1. YInO3 (yttrium indium oxide) (space group Pnma, #62): DD-PBE0 calculated largest eigenvalue gap in the neighborhood of the Fermi level 4.917 eV, calculated HOMO-LUMO gap 4.917 eV; vs observed: YInO3 (P63cm): band gap 3.8 eV (powder, diffuse reflectance edge)